First-principles data

formula	space group	case	measured	theory	remark	result
hexagonal ZnS	-	ε_[0001] = +0.8%, uniaxial	unstrained ZnS (P63mc): volume = 19.81 Å³/atom (diffraction)	SevenNet-0 (machine-learned potential)	-	volume per atom 20.3 Å³ per atom
ordered Sr0.25Ca0.75O	Pm-3m, no. 221	-	-	PBE+D3	doubtful: it includes the strain energy of another functional's geometry	formation energy -2.96 eV per atom
γ-TiAl	-	(001)-plane biaxial strain: -1.5%	-	GGA-PBE	-	in-plane ρλ product 7.851 10⁻¹⁶ Ω m²; ρλ product along [001] 10.27 10⁻¹⁶ Ω m²; ΔE vs. the undeformed cell 4.060 meV/atom; half-trace of the in-plane stress tensor (compression negative) -2.733 GPa
15R-SiC	-	-	-	LDA (VWN)	doubtful: it includes the strain energy of another functional's geometry	ΔE relative to the ZB phase -1.13 meV/atom
beta1-Ni3Si	-	ε_[110] = -2.4%, uniaxial	-	r²SCAN	-	volume per atom 10.3 Å³ per atom
calcite-type InBO3	R-3c	-	volume = 10.36 Å³/atom (296 K, diffraction)	GGA-PBEsol	-	volume per atom 10.5 Å³ per atom
Au3Cu	Pm-3m, no. 221	-	Au3Cu (phase not stated): formation enthalpy = -16.1 kJ/mol, or -0.0417 eV/atom (298 K)	GGA-PBEsol	-	formation energy -0.03 eV per atom
fluorite-type LuH2	Fm-3m, no. 225	(001)-plane biaxial strain: +1.5%	-	GGA-PBEsol	-	in-plane ρλ product 13.71 10⁻¹⁶ Ω m²; ρλ product along [001] 14.26 10⁻¹⁶ Ω m²; ΔE vs. the undeformed cell 2.350 meV/atom; half-trace of the in-plane stress tensor (compression negative) 2.361 GPa